{"formula": "Mg2GdCu", "sg": "I4/mmm", "xc": "HSE12s", "average DOS within approximately ±0.4 eV of the Fermi level [states/eV per atom]": 0.470, "arithmetic mean of the Voigt and Reuss shear moduli [GPa]": 12.12, "Young's modulus (Voigt–Reuss–Hill average) [GPa]": 33.24, "maximum zone-centre vibrational frequency of the computational cell [cm⁻¹]": 239.2, "maximum site-projected spin moment [μB]": 7.426, "Poisson's ratio from the Hill-averaged bulk and shear moduli": 0.371}
{"formula": "tetragonal silicon disulfide", "case": "+1.2% shear, axes [110] and [001]", "xc": "DD-r2SCANH", "calculated direct band gap [eV]": 5.077}
{"formula": "ZrPd2Cu", "sg": "I4/mmm", "case": "-4.5% biaxial (110) strain at constant perpendicular cell length", "xc": "r2SCAN", "average DOS within approximately ±0.2 eV of the Fermi level [states/eV per atom]": 0.355, "avg. Fermi velocity v_F [10⁵ m/s]": 5.581, "strain energy per atom [meV atom⁻¹]": 93.10, "half-trace of the in-plane stress tensor (compression negative) [GPa]": -23.72}
{"formula": "Hf3NbO8", "sg": "P-4m2", "xc": "SevenNet-l3i5 (machine-learned potential)", "formation enthalpy [eV atom⁻¹]": -3.19}
{"formula": "HfVNi4Si4", "sg": "Cmmm", "xc": "PBEsol", "average DOS within approximately ±0.2 eV of the Fermi level [states/eV per atom]": 0.672}
{"formula": "TaTi3C2Al2", "sg": "Pmm2", "xc": "PET-OMat-S (machine-learned potential)", "bulk elastic modulus [GPa]": 128}
{"formula": "CdZn3SeTe3", "sg": "Amm2", "xc": "r2SCAN", "average volume per atom [Å³/atom]": 28.7}
{"formula": "Ti3V3MoNi", "sg": "R-3", "xc": "MACE-MPA-0 (machine-learned potential)", "average volume per atom [Å³/atom]": 14.4}
{"formula": "I (iodine)", "sg": "I4/mmm", "xc": "rev-vdW-DF2", "remark": "doubtful", "avg. Fermi velocity v_F [10⁵ m/s]": 12.07}
{"formula": "WTiS4", "sg": "P-6m2", "xc": "HSE06+D3(BJ)", "remark": "doubtful: it includes the strain energy of another functional's geometry", "formation enthalpy [eV atom⁻¹]": -1.16}
{"formula": "Mg2TeO5", "sg": "C2/c", "xc": "r2SCAN", "average volume per atom [Å³/atom]": 11.0}
{"formula": "ZrNbO4", "sg": "I-4m2", "xc": "r2SCAN", "formation enthalpy [eV atom⁻¹]": -3.19}
{"formula": "P4SO6", "sg": "P2_1/c", "case": "at 2 GPa", "xc": "HSE06+D3(BJ)", "electron band mass [m_0]": 1.14}
{"formula": "Ca3Au2AgAl3", "sg": "P-62m", "case": "with the lattice vectors of Ca3Au2AgIn3", "xc": "r2SCAN", "remark": "doubtful", "average DOS within approximately ±0.2 eV of the Fermi level [states/eV per atom]": 0.504}
{"formula": "MoCo5Pt6", "sg": "Immm", "xc": "PBEsol", "lattice parameter a [Å]": 3.764, "b lattice parameter [Å]": 7.441, "c-axis lattice parameter [Å]": 11.32, "density ρ [g cm⁻³]": 16.36, "average nearest-neighbor distance [Å]": 2.628, "minimum first-shell coordination distance d_min of Mo [Å]": 2.631}
{"formula": "VCoGe2", "sg": "P4/nmm", "case": "(001)-plane biaxial strain: +1%", "xc": "optB88-vdW", "average DOS within approximately ±0.2 eV of the Fermi level [states/eV per atom]": 0.826, "strain energy per atom [meV atom⁻¹]": 2.341, "half-trace of the in-plane stress tensor (compression negative) [GPa]": 2.520}
{"formula": "N (nitrogen)", "sg": "P4_2/mnm", "xc": "rev-vdW-DF2", "average volume per atom [Å³/atom]": 21.4}
{"formula": "Cd4SnS3Te2", "sg": "R3m", "xc": "rev-vdW-DF2", "formation enthalpy [eV atom⁻¹]": -0.44}
{"formula": "Ba2Cu2Cd2Te5", "sg": "P1", "case": "ordered P1 structure with 56% unlike-atom pairs", "xc": "PBEsol", "formation enthalpy [eV atom⁻¹]": -0.73}
{"formula": "Cd3SeTe2", "sg": "P-3m1", "xc": "PET-OMAD-S (machine-learned potential)", "arithmetic mean of the Voigt and Reuss shear moduli [GPa]": 22.61, "Young's modulus (Voigt–Reuss–Hill average) [GPa]": 59.65, "Poisson's ratio from the Hill-averaged bulk and shear moduli": 0.319, "v_L (polycrystal) [km/s]": 3.411, "aggregate shear-wave velocity V_S [km/s]": 1.759, "Debye temperature from elastic wave velocities [K]": 199.4}
{"formula": "LiAuSe", "sg": "Cmcm", "xc": "LDA", "remark": "doubtful: it relaxed to a cell whose proportions differ from the given one's by over 8%", "formation enthalpy [eV atom⁻¹]": -0.55}
{"formula": "ordered Cd0.2Hg0.2Zn0.6Te", "sg": "R3m", "xc": "PBEsol", "electron band mass [m_0]": 0.04}
{"formula": "VNi4Si5", "sg": "P3m1", "case": "with the lattice vectors of VPt4Si5", "xc": "PBEsol", "average DOS within approximately ±0.2 eV of the Fermi level [states/eV per atom]": 0.590}
{"formula": "ZrMoWO8", "sg": "Cm", "case": "uniaxial [010] strain of -1.5%", "xc": "evGW0@PBEsol", "calculated E_gap [eV]": 4.97}
{"formula": "AuSnSb", "sg": "P-43m", "xc": "MS0", "remark": "doubtful", "average DOS within approximately ±0.4 eV of the Fermi level [states/eV per atom]": 0.319}
{"formula": "CTe2", "sg": "Pbcn", "xc": "HSE06+D3", "calculated direct band gap [eV]": 1.607, "direction-averaged hole mass m_h (harmonic mean) [m_0]": 0.495}
{"formula": "SiO2", "sg": "P6222", "case": "+1.6% uniaxial strain along [0001]", "xc": "BKS (force field)", "average volume per atom [Å³/atom]": 13.8, "experimental value": "unstrained SiO2 (P6222): volume = 13.23 Å³/atom (diffraction)"}
{"formula": "ordered In0.6Ga0.4As0.2Sb0.8", "sg": "Imm2", "xc": "r2SCAN", "formation enthalpy [eV atom⁻¹]": -0.24}
{"formula": "Sc3Ir2Ag3", "sg": "P-62m", "xc": "MACE-MPA-0 (machine-learned potential)", "formation enthalpy [eV atom⁻¹]": -0.53}
{"formula": "Co2RuNiCu3", "sg": "Amm2", "xc": "r2SCAN", "remark": "doubtful", "average volume per atom [Å³/atom]": 11.7}
{"formula": "Mn2Rh3Ge", "sg": "P-3m1", "case": "at 9 GPa", "xc": "r2SCAN", "net magnetization [μB/atom]": 1.51}
{"formula": "MgSn5O6", "sg": "P4mm", "xc": "MACE-MPA-0+D3(BJ) (machine-learned potential)", "arithmetic mean of the Voigt and Reuss shear moduli [GPa]": 19.23, "Young's modulus (Voigt–Reuss–Hill average) [GPa]": 51.24, "single-crystal elastic constant C11 [GPa]": 98.26, "single-crystal elastic constant C12 [GPa]": 82.76, "single-crystal elastic constant C13 [GPa]": 29.30, "single-crystal elastic constant C33 [GPa]": 47.47}